Computed values

| Compound | Space group | System | Functional | Result | expt. |
|---|---|---|---|---|---|
| C2H12F6N6Ti | C2/m | - | sX-LDA | calculated energy gap 4.04 eV | - |
| CoPt₃ | C2/m, #12 | +−+− spin arrangement | PBEsol | net magnetic moment μ 0.00 μB per atom | Co0.25Pt0.75 (Pm-3m): saturation moment per atom 0.61 μB |
| Cs₂USe₄ | I4/mmm, #139 | - | r2SCAN+D4 | calculated energy gap 0.42 eV | - |
| Hf₂RhAu₃ | P4mm, #99 | - | PET-MAD-S 1.6 (machine-learned potential) | enthalpy of formation -0.68 eV per atom | - |